Computed values

According to GGA-PBE, the (110) surface of TiNiSi (F-43m) (9.9 Å film) has an E_vac − E_VBM of 4.13 eV.
According to PBE+D3(BJ), a freestanding sheet of orthorhombic Sb₂Se₃ (Pnma, no. 62) (1 layer) has an E_vac − E_VBM of 5.17 eV. As measured, Sb2Se3 (orthorhombic, Pbnm setting, Pnma) has an ionisation energy of 5.13 eV ((100) face, XPS valence band edge and secondary electron cut-off).
At the GGA-PBEsol level, zinc-blende CuCl (110) (11.2 Å film) shows an E_vac − E_VBM of 5.40 eV.
According to HSE06@PBE, orthorhombic Sn₂F₃I (110) (Cmcm, no. 63) (8.1 Å film) has an E_vac − E_VBM of 5.96 eV.
According to GGA-PBEsol, rhombohedral Sn₂CGe (11-20) (R3m, no. 160) (7.8 Å film) has an E_vac − E_VBM of 4.28 eV.
According to PBE+D3, zinc-blende CdS (110) (12.4 Å film) has an E_vac − E_VBM of 5.90 eV. Experimentally, CdS (phase not stated) has an ionisation energy of 6.7 eV (single crystal, (110) face, 1x1 surface).
According to GGA-PBEsol, orthorhombic SrCsBr₃ (100) (Pnma, no. 62) (8.4 Å film) has an E_vac − E_VBM of 6.55 eV.
According to vdW-DF2, rhombohedral ZnGeN₂ (11-20) (R3m, no. 160) (6.4 Å film) has an E_vac − E_VBM of 5.93 eV.
At the PBEsol+D3(BJ) level, a freestanding sheet of As₂Sb₂SeS₅ (remark: doubtful) shows an E_vac − E_VBM of 4.96 eV.
According to GGA-PBEsol, cubic CaCl₂ (110) (Fm-3m, no. 225) (7.0 Å film) has an E_vac − E_VBM of 5.99 eV.
At the GGA-PBE level, monoclinic ZnMg₅O₆ (100) (C2/m, no. 12) (6.3 Å film) shows an E_vac − E_VBM of 5.23 eV.
According to r2SCAN meta-GGA, xenotime-type LuPO₄ (110) (9.6 Å film) has an E_vac − E_VBM of 7.83 eV.
At the HSE06@PBE level, a freestanding sheet of orthorhombic GeS (Pnma, no. 62) (3 layers) shows an E_vac − E_VBM of 5.23 eV. As measured, GeS (orthorhombic layered, Pnma) has an ionisation energy of 5.74 eV (XPS).
According to GGA-PBE, the (100) surface of NbVO5 (Pmn21) (9.3 Å film) has an E_vac − E_VBM of 6.75 eV.
At the GGA-PBE level, trigonal Al₂BAs₃ (11-20) (P3m1, no. 156) (7.7 Å film) shows an E_vac − E_VBM of 5.17 eV.
According to HSE06 hybrid DFT, a freestanding sheet of rhombohedral MoSTe (R3m, no. 160) (2 layers) (remark: doubtful) has an E_vac − E_VBM of 6.25 eV.
According to PBE0@PBE, the (001) surface of SnZnSi2O6 (C2/c) (7.7 Å film) has an E_vac − E_VBM of 7.62 eV.
According to DFT-LDA, tetragonal CoLaSi (100) (P4/nmm, no. 129) (4.0 Å film) has an E_vac − E_VBM of 3.24 eV.
According to r2SCAN meta-GGA, orthorhombic HgCd₂STe₂ (010) (Imm2, no. 44) (8.9 Å film) has an E_vac − E_VBM of 5.51 eV.
At the GGA-PBE level, the (11-20) surface of ferroelectric LiNbO3 (R3c) (10.1 Å film) shows an E_vac − E_VBM of 6.95 eV.
At the r2SCAN meta-GGA level, orthorhombic AlInP₂ (100) (Pmn2₁, no. 31) (4.0 Å film) shows an E_vac − E_VBM of 6.01 eV.
At the GGA-PBE level, tetragonal GeSc₂S₄ (100) (I-4m2, no. 119) (5.2 Å film) shows an E_vac − E_VBM of 4.96 eV.
At the GGA-PBEsol level, the (010) surface of Ta2O5 (Cmmm) (6.6 Å film) shows an E_vac − E_VBM of 5.68 eV.
According to r2SCAN meta-GGA, tetragonal Zn₂BaP₂ (100) (I4/mmm, no. 139) (4.0 Å film) has an E_vac − E_VBM of 3.58 eV. When Zn2BaP2 (I4/mmm) is measured, the ionisation energy is 4.9 eV (powder, photoelectron yield spectroscopy).